Computed values

Formula	Space group	Case	experiment	Method	Remark	Volume per atom [Å³ per atom]
Co5Al	P-62m	-	-	GGA-PBEsol	-	10.7
GaLaZn	C2/m	-	-	r2SCAN meta-GGA	-	22.5
HgMg$_2$Te$_4$Zn	P3m1	-	-	SevenNet-0 (machine-learned potential)	-	33.8
As$_2$Li$_4$Sr	R$\bar{3}$m	-	-	GGA-PBEsol	-	18.8
AsGaSZn	R3m	-	-	r2SCAN meta-GGA	-	21.3
Al$_3$RhZn$_2$	R$\bar{3}$m	P = 10 GPa	-	GGA-PBEsol	-	14.2
AuNi$_3$Sn$_2$	P6/mmm	P6/mmm configuration, 33% heteroatomic pairs	-	r2SCAN meta-GGA	-	16.5
full-Heusler AlCo$_2$Fe	-	ε$_{biax}$ = +1.6% in the (110) plane	-	r2SCAN meta-GGA	-	11.6
CdPb$_4$Se$_5$	I4/mmm	-	-	GGA-PBEsol	-	27.3
Ta4WTe10	R3m	-	-	r2SCAN+rVV10	-	27.0
InPd$_2$Pt$_3$	Fddd	-	-	MACE-MPA-0 (machine-learned potential)	-	16.2
GeNbZn$_2$	P4/mmm	-	-	GGA-PBEsol	-	15.0
N$_6$Sc$_8$Zr	R$\bar{3}$	P = 1.5 GPa	-	HSE06 hybrid DFT	-	14.0
NpI$_3$ (neptunium(III) iodide)	P6$_3$/m	-	-	r2SCAN meta-GGA	not the ground state	39.2
Al$_4$CoHf$_2$	Cm	-	-	r2SCAN meta-GGA	-	16.4
Cu$_2$GaInS$_4$	I$\bar{4}$2m	-	-	r2SCAN meta-GGA	-	19.8
YAlPAs	Cm	-	-	r2SCAN meta-GGA	-	23.5
C$_6$H$_6$N$_2$O$_2$Te	P$\bar{1}$	-	-	r2SCAN+D3(BJ)	-	11.4
CFe$_2$Ge$_2$YZr	Cm	-	-	r2SCAN meta-GGA	-	15.1
L12 Co$_3$Nb	Pm$\bar{3}$m	-	-	N12	-	11.6
Al$_3$MgRh$_4$	Cmmm	-	-	r2SCAN meta-GGA	-	13.5
AsTi$_7$	I4/mmm	-	-	GGA-PBEsol	-	16.0
B$_2$O$_7$Pb$_2$Si	P$\bar{4}$2$_1$m	-	-	r2SCAN meta-GGA	-	11.6
Br (elemental bromine)	C2/m	P = 4 GPa	Br (Cmce) at ambient pressure: volume 33.99 Å³/atom (250 K, diffraction)	PET-OMat-S+D3(BJ) (machine-learned potential)	-	26.4
C$_2$GeSnZr$_2$	I$\bar{4}$m2	-	-	HISS	-	19.1
Cu$_{10}$Ni$_5$Pt	Cmmm	-	-	MACE-MPA-0 (machine-learned potential)	-	11.9
C$_4$H$_4$N$_8$	P2$_1$/c	-	volume 10.52 Å³/atom (293 K, diffraction)	PET-MAD-S 1.6+D3(BJ) (machine-learned potential)	-	10.1
Zn2OCl2	Fddd	-	-	r2SCAN meta-GGA	-	16.9
Ru$_2$Si$_2$U	I4/mmm	-	volume 16.37 Å³/atom (diffraction)	HISS	not the ground state	16.3
β-chromium heminitride	-	-	volume 9.97 Å³/atom (diffraction)	r2SCAN+rVV10	-	9.4
NiPd$_5$Si$_3$	I$\bar{4}$m2	-0.5% strain applied along the [100] axis	-	HSE06 hybrid DFT	-	14.7
N$_4$RuTi$_2$Zr	P$\bar{6}$m2	-	-	HSE03	-	10.3